formula & space group & case & functional & remark & result & experimental value \\
\hline
Au₃CuIn & - & (100) slab, roughly 8 angstroms thick, using the ordered phase's crystallographic axes, outermost indium atoms replaced by gallium & DFT (r2SCAN) & - & calculated band gap 0.0 eV & - \\
scheelite-type YVO4 & I41/a & - & GAM & - & calculated widest gap near the Fermi level 2.809 eV; calculated gap between filled and empty levels 2.809 eV & YVO4 (I41/amd): band gap = 3.7 eV (phosphor host, Eu activated) \\
ZrNbRuC & P6̄m2, hexagonal & titanium substitutional on niobium (Ti_Nb), substituted fraction x = 1/8 & DFT (PBEsol) & - & density of states within about 0.4 eV of the Fermi level 0.592 states/eV per atom & - \\
NbW₂Mo₈ & C2/m, monoclinic & (100) facet, film thickness 16.8 Å & hybrid DFT (HSE06) & - & work function 3.8 eV & - \\
Pt₂PdAl & Fmmm, orthorhombic & tin substitutional on aluminum (Sn_Al), substituted fraction x = 1/8 & DFT (PBEsol) & - & substitution energy 1.1 eV & - \\
Mg₂Zn₃SSe₄ & R3m, rhombohedral & neutral selenium vacancy (V_Se) (next to 4 Mg), 40-atom supercell, referenced to the pure elements & DFT (r2SCAN) & - & defect formation energy 4.3 eV & - \\
HfMoO₅ & C2/c, monoclinic & - & DFT (PBEsol) & doubtful: it relaxed to a cell whose proportions differ from the given one's by over 8% & static permittivity 24 & - \\
Au2Ag7 & P-31m & - & EAM (force field) & - & elastic constant C44 27.43 GPa; Poisson's ratio (Hill average) 0.367; longitudinal speed of sound in a polycrystal 3.494 km/s; transverse speed of sound in a polycrystal 1.602 km/s; elastic Debye temperature 209.5 K & - \\
BaN₆ & P2₁/m, monoclinic & - & hybrid DFT (HSE06) & - & lattice constant a 5.477 Å; lattice constant b 4.402 Å; lattice constant c 9.704 Å; density 3.182 g/cm³; mean distance to the nearest neighbour 1.411 Å; β of the conventional cell 99.11 ° & a = 5.448, b = 4.399, c = 9.613 Å (single crystal, single-crystal X-ray diffraction, on the paper's own axes), density = 3.22 g/cm³ \\
Bi₂Si₂O₇ & C2/m, monoclinic & tin substitutional on silicon (Sn_Si), substituted fraction x = 1/6 & hybrid DFT (HSE06) & - & substitution energy 5.0 eV & - \\
MgPb₂SSe₂ & P3m1, trigonal & neutral antisite lead on the sulfur sublattice (Pb_S), 24 atoms per supercell & DFT (LDA) & doubtful: the cell isn't fully relaxed & net spin moment of the cell 0.000 μB; largest spin moment on one atom 0.000 μB & - \\
GeRhTe₃ & R3̄, rhombohedral & - & DFT (r2SCAN) & - & calculated band gap 0.6 eV & - \\